PBEsol run on In2PBr in No. 31 finished: theoretical smallest direct gap = 1.079 eV
LDA run on ordered Ga0.5Al0.5As in No. 31, (110)-oriented surface, 3.6 Å thick film finished: theoretical smallest direct gap = 0.290 eV
HSE06@PBE run on hafnium platinum sulfide (HfPt2S6) in No. 162 finished: theoretical smallest direct gap = 2.079 eV
PBE0@PBE run on NaCl-type RbBr, (110)-oriented surface, 14.9 Å thick film finished: theoretical smallest direct gap = 5.622 eV [measured: bulk RbBr (Fm-3m): band gap 7.2 eV]
PBEsol run on NaLiS2 in C2/m, (010) surface, 11.4 Å film finished: theoretical smallest direct gap = 1.324 eV
PBE0@PBE run on Sn3SSe5 in No. 157, nanosheet, 1-layer slab finished: theoretical smallest direct gap = 2.680 eV [measured: bulk Sn3SSe5 (alloy, P-3m1): optical gap 1.41 eV (300 K, piezoreflectance)]
PBE0@PBE run on rubidium sulfide (Rb2S) in No. 62, (010)-oriented surface, 7.6 Å thick film finished: theoretical smallest direct gap = 2.977 eV
PW91 run on Si2N2O in Cmc21, (010) surface, 5.5 Å film finished: theoretical smallest direct gap = 2.819 eV
PBE+rVV10L run on wurtzite HgS in No. 186, (10-10)-oriented surface, 14.7 Å thick film finished: theoretical smallest direct gap = 0.294 eV [measured: bulk HgS (α (cinnabar, hexagonal), P3121): band gap 2.0 eV]
HSE06@PBE run on ordered InSe0.5S0.5 in No. 186, nanosheet, 1-layer slab finished: theoretical smallest direct gap = 2.553 eV
HSE06@PBE run on ordered Hf0.5Zr0.5SSe in No. 12, nanosheet, 2 monolayers finished: theoretical smallest direct gap = 1.302 eV
r²SCAN+D3(BJ) run on Cd2AsCl in No. 156, (11-20)-oriented surface, 4.5 Å thick film finished: theoretical smallest direct gap = 2.409 eV